Computed values

* Y6Zn3AlGa2 (Immm), +1.2% uniaxial strain along [001]: HISS volume per atom 23 Å³/atom
* monoclinic Cu2In2STe3 (C2): DFT (r2SCAN) average distance d_avg from Te to the 4 nearest atoms 2.707 Å
* In3Al2P2Sb3 (R3m): DFT (PBEsol) formation energy from the elements -0.1 eV/atom
* tetragonal GeSnS4 (I-4): DFT (PBEsol) conduction-band effective mass 0.33 m₀
* tetragonal Ag2CaSiTe4 (I-42m): DFT (r2SCAN) calculated E_gap 1.5 eV
* cubic ScNi4Cu (F-43m), under 6 GPa pressure: DFT (PBEsol) volume per atom 12 Å³/atom
* Nb2W3Mo4 (P-3m1), -0.5% biaxial strain in the (0001) plane: HISS calculated E_gap 0.0 eV
* baddeleyite-type TaNO, (001) biaxial strain, ε = +1%: PET-MAD-S 1.6 (machine-learned potential) volume per atom 11 Å³/atom [measured: unstrained TaNO (P21/c): volume 10.76 Å³/atom (diffraction)]
* zinc-blende MgSe (F-43m): DFT (r2SCAN) (remark: without LO-TO splitting) ω_max(Γ) 272 cm⁻¹
* tetragonal YCoNiB2 (I-4m2): r2SCAN+rVV10 N(E) within ~0.2 eV of EF 0.424 states/eV per atom, Drude plasma energy ħω_p averaged over directions 4.551 eV, in-plane Drude plasma frequency 4.221 eV, Drude plasma energy ħω_p along the c axis 5.148 eV, direction-averaged ρλ 12.21 10⁻¹⁶ Ω m², in-plane ρ0 × λ (⊥ c) 13.18 10⁻¹⁶ Ω m²
* orthorhombic IrAl5 (Pmmm): MACE-MPA-0 (machine-learned potential) volume per atom 15 Å³/atom
* LiIBr2 (P63/mmc): hybrid DFT (HSE06) formation energy from the elements -0.9 eV/atom